{"compound": "NaFeCrF6", "space_group": "P1, triclinic", "method": "DFT-PBE", "heat of formation [eV/atom]": -2.4}
{"compound": "BiCuOS", "space_group": "P4/nmm, tetragonal", "method": "HSE06+D3", "net magnetic moment μ [μB/atom]": 0.0}
{"compound": "ordered Cs0.6Rb0.4Br0.4Cl0.6", "space_group": "I4/mmm, tetragonal", "method": "DD-r²SCANH with spin-orbit coupling", "computed band gap Eg [eV]": 7.9}
{"compound": "Rb2PdF6", "space_group": "P63mc, hexagonal", "method": "DFT-r2SCAN", "crystallographic density Dx [g cm⁻³]": 4.34, "energy above the convex hull of competing phases [meV atom⁻¹]": -68, "cohesion energy [eV/atom]": 3.55}
{"compound": "ErBr3", "space_group": "P-31m, trigonal", "method": "r²SCAN+rVV10", "remark": "4f moments left out", "net magnetic moment μ [μB/atom]": 0.0}
{"compound": "Fe2CrO3F3", "space_group": "P-1", "method": "BEEF-vdW", "net magnetic moment μ [μB/atom]": 0.0}
{"compound": "K2NaAs", "space_group": "F-43m", "method": "DFT-r2SCAN", "crystallographic density Dx [g cm⁻³]": 2.56, "energy above the convex hull of competing phases [meV atom⁻¹]": 54, "cohesion energy [eV/atom]": 1.87}
{"compound": "LiTlSe2", "space_group": "P-3m1, trigonal", "method": "r²SCAN+rVV10", "crystallographic density Dx [g cm⁻³]": 6.85, "energy above the convex hull of competing phases [meV atom⁻¹]": 89, "cohesion energy [eV/atom]": 2.97}
{"compound": "FeV3O9", "space_group": "Pnma, orthorhombic", "method": "r²SCAN+U", "heat of formation [eV/atom]": -2.2}
{"compound": "LiBaTeF", "space_group": "P4/nmm, tetragonal", "method": "DFT-HSE06", "computed direct band gap [eV]": 3.38, "crystallographic density Dx [g cm⁻³]": 4.88, "energy above the convex hull of competing phases [meV atom⁻¹]": 56}
{"compound": "Ho2ThAsSe2", "space_group": "Immm, orthorhombic", "method": "DFT-r2SCAN", "crystallographic density Dx [g cm⁻³]": 8.94, "energy above the convex hull of competing phases [meV atom⁻¹]": 27, "N(EF) [per eV per atom]": 0.51}
{"compound": "Tl4BaTe3", "space_group": "P4/ncc", "method": "r²SCAN+rVV10", "volume per atom [Å3/atom]": 35}
{"compound": "Na2GeN2", "space_group": "I-42d, tetragonal", "method": "HSEsol", "heat of formation [eV/atom]": -0.2}
{"compound": "PO2Cl3", "space_group": "P-1, triclinic", "method": "r²SCAN+D4", "heat of formation [eV/atom]": -1.1}
{"compound": "KLiMnO3", "space_group": "C2/m, monoclinic", "method": "the learned potential PET-OMATPES, at its own relaxed structure and not DFT's", "equilibrium volume predicted by a machine-learned interatomic potential [Å3/atom]": 12.83, "formation energy of the structure optimised solely with a machine-learnt potential [eV/atom]": -2.023, "energy above hull (E_hull) from relaxation with only a machine learning interatomic potential [meV atom⁻¹]": 87}
{"compound": "LiPbBiCl6", "space_group": "P-6, hexagonal", "method": "r²SCAN+rVV10", "crystallographic density Dx [g cm⁻³]": 5.22, "energy above the convex hull of competing phases [meV atom⁻¹]": 113, "cohesion energy [eV/atom]": 3.07}
{"compound": "NpCoGa5", "space_group": "P4/mmm", "method": "DFT-PBEsol", "heat of formation [eV/atom]": -0.3}
{"compound": "K2AgAuCl6", "space_group": "P21/c, monoclinic", "method": "DFT-HSE06", "computed band gap Eg [eV]": 0.9}
{"compound": "K2RuSbO6", "space_group": "P4/mmm, tetragonal", "method": "DFT-r2SCAN", "net magnetic moment μ [μB/atom]": 0.0}
{"compound": "Cu2ZnAl2Te5", "space_group": "C2, monoclinic", "method": "DFT-HSE06", "computed direct band gap [eV]": 2.11}
{"compound": "alpha-NaFeO2-type SrHfN2", "method": "r²SCAN+rVV10", "net magnetic moment μ [μB/atom]": 0.0}
{"compound": "Hg3AsS4Cl", "space_group": "P63mc", "method": "DFT-PBE", "heat of formation [eV/atom]": -0.3}
{"compound": "NbPtIn", "space_group": "F-43m, cubic", "method": "DFT-r2SCAN", "net magnetic moment μ [μB/atom]": 0.0}
{"compound": "AgScB4S8", "space_group": "C2, monoclinic", "method": "DFT-r2SCAN", "net magnetic moment μ [μB/atom]": 0.0}
{"compound": "NaLu3O4Cl2", "space_group": "Cmcm", "method": "DFT-PBE", "net magnetic moment μ [μB/atom]": 0.0}
{"compound": "PdGeF6", "space_group": "R-3, rhombohedral", "method": "r²SCAN+rVV10", "net magnetic moment μ [μB/atom]": 0.0}
{"compound": "Eu2PBr2", "space_group": "P-3m1, trigonal", "method": "DFT-PBEsol", "f-electron excitation energy to the unoccupied bands in the Hubbard-I approximation [eV]": 1.4}
{"compound": "NbMnB4", "space_group": "Pbam, orthorhombic", "method": "DFT-r2SCAN", "volume per atom [Å3/atom]": 8}
{"compound": "MnPdF4", "space_group": "P2/c", "method": "r²SCAN+U", "heat of formation [eV/atom]": -2.2}
{"compound": "ordered In0.5Al0.5N", "space_group": "I-42d, tetragonal", "method": "PBE-1/2", "electronic band gap with the PBE-1/2 self-energy correction [eV]": 3.06, "measured": "In0.5Al0.5N (alloy, wurtzite, P63mc): optical gap 2.56 eV (film, sputtered on sapphire, degenerate n-type 10^20-10^21 cm-3, Burstein-Moss shifted)"}
{"compound": "Li3CoBr2Cl3", "space_group": "C2/m, monoclinic", "method": "r²SCAN+rVV10", "heat of formation [eV/atom]": -1.6}
{"compound": "Cs2KCeI6", "space_group": "Fm-3m, cubic", "method": "the Hubbard-I limit (on PBEsol, with multiplets scaled to measurement)", "valence of the f ion in the Hubbard-I limit": 3, "VB → f electron transfer energy in the Hubbard-I limit [eV]": 4.7}